First-principles data

Ag3PO4 [P-43n] | B3LYP | mean atomic volume: 14.5 Å3/atom; vs expt.: volume 13.68 Å³/atom (diffraction)
periclase (magnesium oxide) | revPBE (remark: without LO-TO splitting) | top zone-centre optical mode: 350 1/cm; vs expt.: highest zone-centre phonon 401 cm⁻¹ (rocksalt, powder, IR absorption)
B1 potassium bromide | r²SCAN+D3 | length of lattice vector a: 6.547 Å; vs expt.: a = 6.578 Å (NaCl structure, x-ray diffraction)
hexagonal Nd₃Ni₁₃B₂ [#191] | vdW-DF-cx | ΔE_f: -0.39 eV atom⁻¹
scheelite-type barium tungstate, r²SCAN-relaxed geometry | HSE06 with spin-orbit coupling | calculated min. direct gap: 6.34 eV
tetragonal tin monoxide | PBE+D3 | length of lattice vector a: 3.837 Å | lattice constant c: 4.760 Å; vs expt.: a = 3.81 Å (tP4)
BiMn2O5 [Pbam] | PBE0 | calculated min. direct gap: 3.66 eV; vs expt.: band gap 1.2 eV (approximate value)
orthorhombic KY(TeO₃)₂ [#62] | optB86b-vdW | ΔE_f: -2.02 eV atom⁻¹
2H-molybdenum diselenide | BLYP (remark: it relaxed far from the starting structure) | length of lattice vector a: 3.412 Å | lattice constant c: 23.847 Å; vs expt.: a = 3.287, c = 12.929 Å (drysdallite)
cubic silicon nitride, r²SCAN-relaxed geometry | G₀W₀@PBE | calculated min. direct gap: 5.26 eV; vs expt.: band gap 5.05 eV (γ, spinel, direct)
orthorhombic PbFeO(BO₃) [#62] | revPBE+D3 (remark: D3 may have made this false) | calculated min. direct gap: 0.51 eV
Ti3O5(OH)2 [C2/m] | r2SCAN meta-GGA | ΔE_f: -2.68 eV atom⁻¹
hexagonal Cs₂W₃O₉(TeO₃) [#173] | LAK | calculated min. direct gap: 3.44 eV
Y3Fe5O12 [Ia-3d] | r²SCAN0 | Debye temperature: 587 K; vs expt.: Debye temperature 385 K (garnet, powder, Fe at octahedral 16a site, from recoil-free fraction, Mössbauer absorption area)
α-divanadium carbide | BEEF-vdW | longitudinal acoustic velocity (v_L): 8.33 km s⁻¹ | v_T: 4.53 km s⁻¹ | Debye temperature: 677 K; vs expt.: V2C (phase not stated): Debye temperature 490 K (calorimetric, low-temperature specific heat)
rock-salt lanthanum antimonide | DFT (PBEsol) | mean atomic volume: 33.6 Å3/atom; vs expt.: volume 33.93 Å³/atom (diffraction)
orthorhombic thallium titanyl phosphate (TlTiO(PO₄)) [#33] | r2SCAN meta-GGA | atomization energy per atom: 5.61 eV atom⁻¹
monoclinic praseodymium calcium oxyborate (Ca₄PrO(BO₃)₃) [#8] | DFT (PBEsol) | ΔE_f: -3.02 eV atom⁻¹
NaClO3 [P213] | BLYP | C33: 39.6 GPa | C44: 11.3 GPa | C66: 11.3 GPa; vs expt.: C44 11.6 GPa (cubic, single crystal, 298 K)
Ba3Dy2P4S16 [Pbcn] | r²SCAN+D3 (remark: 4f levels left out) | calculated min. direct gap: 2.72 eV
hcp gadolinium | AM05 | C33: 74.3 GPa | C44: 20.8 GPa | C66: 24.2 GPa; vs expt.: C33 71.2 GPa (single crystal), C44 20.8 GPa (single crystal)
CaTi2O4-type magnesium chromite | revPBE+D3 | G (polycrystalline average): 101 GPa | aggregate Young's modulus: 257 GPa | isotropic transverse contraction ratio: 0.276 | C11: 347 GPa | C12: 114 GPa | C13: 72.1 GPa
half-Heusler ZrCoSb [F-43m] | vdW-DF3-opt2 | calculated min. direct gap: 1.75 eV
1T-VSe2 [P-3m1] | BLYP (remark: it relaxed far from the starting structure) | length of lattice vector a: 3.509 Å | lattice constant c: 12.254 Å; vs expt.: a = 3.358, c = 6.101 Å (1T polytype, 300 K, powder X-ray diffraction)